First-principles data

PBE+U gives CoP2O6 in P42/mnm a largest atomic spin magnetic moment of 2.628 Bohr magnetons.
In experiments on GaP (F-43m), the highest zone-centre phonon is 365 cm⁻¹ (zincblende, quoted experimental phonon frequency). PBE gives zinc blende gallium phosphide in F4̄3m (remark: without LO-TO splitting) a highest-frequency Γ mode without LO–TO splitting of 345 cm^-1.
CHGNet 0.3.0 (machine-learned potential) predicts that CdMgO₃Zn in P3m1 (+1.5% strain along the [11̄00] axis, no transverse cell relaxation) has a lowest optical-branch frequency at the BZ center (negative for an imaginary mode) of 28.64 cm^-1.
When Si3N4 (phase not stated) is measured, the longitudinal speed of sound is 11 km/s (approximate), the transverse speed of sound is 6.2 km/s and the Debye temperature is 1150 K. PBE gives willemite-II silicon nitride in I4̄3d a polycrystalline P-wave velocity of 11.50 km/s, a vt (polycrystal) of 6.617 km/s and a Debye temperature (elastic) of 1024 K.
As measured, SiC (4H, P63mc) has a band gap of 3.26 eV (indirect). r2SCANh predicts that 51R-silicon carbide has a calculated bandgap energy of 2.95 eV.
Experiment gives Fe (Fm-3m) a volume of 11.89 Å³/atom (diffraction). r2SCAN predicts that fcc Fe in Fm-3m (remark: not the ground state; doubtful) has a mean atomic volume of 12.1 Å³/atom.
PET-OMat-S (machine-learned potential) predicts that gamma′-tetranickel nitride has a VRH shear modulus G of 63.95 GPa, a modulus of elasticity (Hill average) of 173.5 GPa, a single-crystal elastic constant C11 of 337.0 GPa, a single-crystal elastic constant C12 of 133.4 GPa, a single-crystal elastic constant C44 of 46.41 GPa and a polycrystalline Poisson's ratio ν (Hill average) of 0.356.
PBEsol gives an isolated sheet of AsBrV a magnetic moment of 0.21 μ_B/atom.
PBEsol predicts that C₄Ta₂TiV₅ in P3m1 (-3% equibiaxial strain in (0001)) has an average DOS within approximately ±0.4 eV of the Fermi level of 0.586 states/eV per atom, an energy difference ΔE with respect to the unstrained lattice of 36.38 meV/atom and a ⟨σ∥⟩ (tension positive) of -17.61 GPa.
PET-MAD-S 1.6 (machine-learned potential) predicts that Au₇Bi₃In₃Sn₂ in P3m1 (-0.5% equibiaxial strain in (0001)) has an energy difference ΔE with respect to the unstrained lattice of 0.102 meV/atom and a ⟨σ∥⟩ (tension positive) of -0.126 GPa.
PBEsol predicts that LuMg3 in Pm-3m (remark: without LO-TO splitting) has a highest-frequency Γ mode without LO–TO splitting of 228 cm^-1.
As measured, BaMnF4 (Cmc21) has a density of 4.634 g/cm³ (X-ray density) and a = 4.237, b = 15.17, c = 6.021 Å (296 K, diffraction, on the paper's own axes). PBE predicts that barium manganese fluoride in Cmc2₁ has a ρ of 4.494 g cm⁻³, a nearest-neighbor distance averaged over all atoms of 2.197 angstrom, an a-axis length of 4.262 angstrom, a b-axis lattice constant of 15.39 angstrom, a lattice constant c of 6.044 angstrom and a mean Mn-site bond distance (CN = 6) of 2.139 angstrom.